crystal  symmetry  case  functional  remark  result  expt.
ZnFe7N2  I4/mmm  -  HSE  -  E_f 0.04 eV/atom  -
In4Ag2Ti  P4/mmm  -  WC  -  calculated band gap 0.00 eV  -
NbCuAuAgTe4  P222  -  PET-MAD-S 1.6 (machine-learned potential)  -  V/N 30.0 Å3/atom  -
Zn2GeO4  Cmc2_1  -  rigid-ion Morse (force field)  -  V/N 9.5 Å3/atom  Zn2GeO4 (R-3): volume = 13.41 Å³/atom (diffraction)
SnHgLi2TeSe3  Cm  -  AM05  -  calculated minimum direct band gap 0.648 eV  -
ordered In0.875Al0.125Sb  F-43m  -  PET-MAD-S 1.6+D3(BJ) (machine-learned potential)  -  E_f -0.20 eV/atom  -
Ba3SiS4O  R3m  -  r²SCAN  without LO-TO splitting  highest Γ-point phonon frequency 886 cm⁻¹  -
Hg4SSe2Te  P-4m2  -  Stillinger-Weber (force field)  -  V/N 28.6 Å3/atom  -
TiMo7  Cmmm  -  EAM (force field)  without LO-TO splitting  highest Γ-point phonon frequency 307 cm⁻¹  -
ZnNiV4  P4/mmm  -  GGA-PBEsol  without LO-TO splitting  highest Γ-point phonon frequency 314 cm⁻¹  -
Al3GaN2P2  P3m1  ε_biax = +4.5% in the (0001) plane  WC  -  E(ε) − E(0) 35.83 meV per atom; average in-plane stress (σxx + σyy)/2 (tensile > 0) 7.635 GPa  -
trigonal Se  P3121  -0.75% biaxial strain in the (10-10) plane  vdW-DF2  -  lowest zone-center optical phonon frequency (negative if imaginary) 93.71 cm⁻¹  -
Zn2Ag2LaMg  P-3m1  -  r²SCAN+D3(BJ)  -  density of states N(E) averaged over approximately EF ± 0.2 eV 0.635 states/eV per atom  -
Sc2InAlN4  R3m  +2.25% biaxial strain in the (0001) plane, other dimensions held  GGA-PBEsol  -  E(ε) − E(0) 16.95 meV per atom; average in-plane stress (σxx + σyy)/2 (tensile > 0) 10.96 GPa  -
Al5GaPAs5  P3m1  ε_biax = -2.4% in the (0001) plane  GFN1-xTB (tight binding)  -  E(ε) − E(0) 11.97 meV per atom; average in-plane stress (σxx + σyy)/2 (tensile > 0) -3.791 GPa  -
NbZrSi2  P2_1/m  -  HSE  without LO-TO splitting  highest Γ-point phonon frequency 435 cm⁻¹  -